At the LAK level, ordered Al₀.₅Ga₀.₅P in P-4m2 (1 + 1 superlattice) shows an incompressibility of 89 GPa.

According to GGA-PBEsol, Ni2MnIn in Fm-3m has an atomic volume of 13.2 Å³/atom. Measurements on it find a volume of 14.01 Å³/atom (diffraction).

According to revPBE, ordered Zr₀.₅Ti₀.₅Se₂ in P-3m1 (1 + 1 superlattice) has a density of states within about 0.4 eV of the Fermi energy of 0.262 states/eV per atom.

According to GGA-PBE, SrMg₂N₂ in P-3m1 has an atomic volume of 14.7 Å³/atom.

According to GGA-PBEsol, Co₂Cu₂AlIn in P3m1 (1 + 1 superlattice) has a density of states within about 0.4 eV of the Fermi energy of 0.920 states/eV per atom, a spin polarisation near the Fermi level of -54.15 % and a largest local spin magnetic moment μ_spin of 1.506 μ_B.

At the r²SCAN level, BiRuO₃ in R3c (remark: doubtful) shows a density of states within about 0.4 eV of the Fermi energy of 0.586 states/eV per atom.

At the PBE0@PBE level, a 2D form of Si₃H (two layers, parallel, H over a hollow) shows an ionization potential of 5.31 eV.

According to MACE-MPA-0 (machine-learned potential), Al2LaYO6 in R-3 (2 + 2 superlattice) has an incompressibility of 188 GPa.

At the LDA level, SnP in P-3m1 shows a density of states within about 0.4 eV of the Fermi energy of 0.233 states/eV per atom.

According to GGA-PBEsol, EuTl₂ in P6₃/mmc (remark: doubtful) has a density of states within about 0.4 eV of the Fermi energy of 1.113 states/eV per atom and a spin polarisation near the Fermi level of 73.98 %.

According to TPSS, Pd2GeSi in Pmc21 has a formation energy per atom of -0.48 eV atom⁻¹.

At the GGA-PBE level, Rh shows an atomic volume of 14.0 Å³/atom. When Rh (Fm-3m) is measured, the volume is 13.75 Å³/atom (diffraction).

According to GGA-PBEsol, LiAlS₂ in P3m1 has an electron effective mass of 0.26 m_0.

At the GGA-PBE level, Cs₂Sn₂IBrCl₄ in P4/mmm (1 + 1 superlattice) shows an electron effective mass of 0.12 m_0.

At the GGA-PBE level, YGaSc₄N₆ in P2/c (2 + 2 superlattice) shows a D_calc of 4.939 g cm⁻³, an average nearest-neighbor distance ⟨dNN⟩ of 2.219 Å, an a-axis length of 7.917 Å, a cell parameter along the b axis of 6.454 Å, a c of 5.561 Å and an angle between the a and c axes of the conventional cell of 90.68 deg.

According to GGA-PBEsol, PdPtGeSi in Pmn21 (2 + 2 superlattice) has a density of states within about 0.4 eV of the Fermi energy of 0.259 states/eV per atom.

According to MACE-MPA-0 (machine-learned potential), Au₂CuIn in Pmmm has a Voigt–Reuss–Hill shear modulus of 17.03 GPa, an E_Hill of 48.47 GPa, a max. Γ phonon freq. (computed cell) of 146.2 cm⁻¹, a Hill-averaged Poisson ratio of 0.423, a polycrystalline P-wave velocity of 3.067 km/s and an isotropic aggregate VS of 1.120 km/s.

At the PET-MAD-S 1.6 (machine-learned potential) level, Ca₃La₃Pb₂ in R-3m (1 + 1 superlattice) shows an incompressibility of 36 GPa.

At the LDA level, a 2D form of LuTlPI (two layers, parallel, Tl over I) shows a theoretical VBM–CBM gap of 1.34 eV.

According to MACE-MPA-0 (machine-learned potential), Al₃PSbAs in Pmm2 (2 + 2 superlattice) has a formation energy per atom of -0.40 eV atom⁻¹.

According to GGA-PBE, Co₂Pt₃PdNi₂ in Pmm2 has an atomic volume of 13.4 Å³/atom.

According to GGA-PBEsol, a 2D form of WS₂ (two layers, turned 180°, S over a hollow) has an ionization potential of 5.34 eV.

According to GGA-PBE, Nb2SSeTe2 in P3m1 (remark: doubtful) has a density of states within about 0.4 eV of the Fermi energy of 0.760 states/eV per atom.

At the PBE+D3(BJ) level, a 2D form of ZrSeTe (two layers, turned 180°, Se over Zr) (remark: doubtful) shows a WF of 4.89 eV.